| Compound | Symmetry | System | Method | Remark | Result | experiment |
|---|---|---|---|---|---|---|
| Cd3SSe2 | No. 164 | Sb_S center, 1 in 4 | GGA-PBEsol | - | density of electronic states g(E) within roughly 0.4 eV on either side of the Fermi level 0.258 states/eV per atom | - |
| ordered Hf0.25Ti0.75Si | No. 6 | - | r²SCAN | - | density of electronic states g(E) within roughly 0.4 eV on either side of the Fermi level 0.336 states/eV per atom | - |
| TaMoS3Te | No. 156 | neutral Ta_i center, 24-atom cell | optB88-vdW | doubtful | density of electronic states g(E) within roughly 0.4 eV on either side of the Fermi level 0.272 states/eV per atom | - |
| LiMgPdSn-type MnFeCoSi | - | neutral V_Mn center, 32-atom cell | LDA | doubtful | density of electronic states g(E) within roughly 0.4 eV on either side of the Fermi level 0.938 states/eV per atom | - |
| CaCo2As2 | I4/mmm | - | GGA-PBEsol | - | density of electronic states g(E) within roughly 0.4 eV on either side of the Fermi level 0.672 states/eV per atom; maximum local spin moment 0.646 μ_B | ordered moment 0.37 μB (for Co, 10 K, saturation magnetisation) |
| CdSn5O6 | No. 25 | N_O center (site 1 of 4), 1 in 12 | rVV10 | - | density of electronic states g(E) within roughly 0.4 eV on either side of the Fermi level 0.119 states/eV per atom | - |
| Sn2GeSi7 | Cm | - | AM05 | - | density of electronic states g(E) within roughly 0.4 eV on either side of the Fermi level 0.094 states/eV per atom | - |
| ordered Ga0.8Al0.2Bi | No. 8 | Si_Ga center (site 1 of 2), 1 in 12 | AM05 | - | density of electronic states g(E) within roughly 0.4 eV on either side of the Fermi level 0.121 states/eV per atom | - |